Computed values

Experiment gives HgCr2Se4 (Fd-3m) a saturation moment per atom of 0.806 μB (spinel). Within r2SCAN+D4, HgCr2Se4 (mercury chromium selenide) [Fd-3m, No. 227] is found to have a total magnetic moment per atom of 0.86 μB/atom.
green phase CuEr2BaO5 was studied in PBE0 (remark: in its own antiferromagnetic order; 4f moments left out), where its total magnetic moment per atom equals 0.00 μB/atom.
As measured, Fe2O3 (R-3c) has a saturation moment per atom of 0.002 μB (α (hematite), in a saturating field, along perpendicular to [111], weak ferromagnetic moment of canted antiferromagnet). α-Fe2O3 [R-3c, No. 167] was studied in rev-vdW-DF2 (remark: in its own antiferromagnetic order), where its total magnetic moment per atom equals 0.00 μB/atom.
GaMo4S8 (gallium molybdenum sulfide) [F-43m, No. 216] was studied in r2SCANh, where its total magnetic moment per atom equals 0.08 μB/atom.
Within PBE0, FeB-type LaSi is found to have a total magnetic moment per atom of 0.00 μB/atom.
Within revPBE+D3, calcite-type CoCO3 (remark: D3 may have made this false; in its own antiferromagnetic order) is found to have a total magnetic moment per atom of 0.00 μB/atom.
Within r2SCAN0, A15 Nb3Ge [Pm-3n, No. 223] is found to have a total magnetic moment per atom of 0.18 μB/atom.
When VBO3 (R-3c) is measured, the net moment is 0.362 μB/atom (from static magnetisation). Within revPBE+D3, calcite-type VBO3 [R-3c, No. 167] is found to have a total magnetic moment per atom of 0.40 μB/atom.